crystal & symmetry & system & functional & result & expt. \\
\hline
NbTaO$_{5}$ & Pmn2$_{1}$, no. 31 & biaxial ε$_{∥}$ = -1.5%, (001) plane & GGA-PBEsol & strain-induced change in total energy 6.748 meV atom⁻¹; direction-averaged in-plane stress σ$_{ip}$ (positive for tension) -5.184 GPa & - \\
B1 silver bromide & - & - & r2SCAN meta-GGA & cell volume per atom 24.2 Å3/atom & volume = 24.04 Å³/atom (diffraction) \\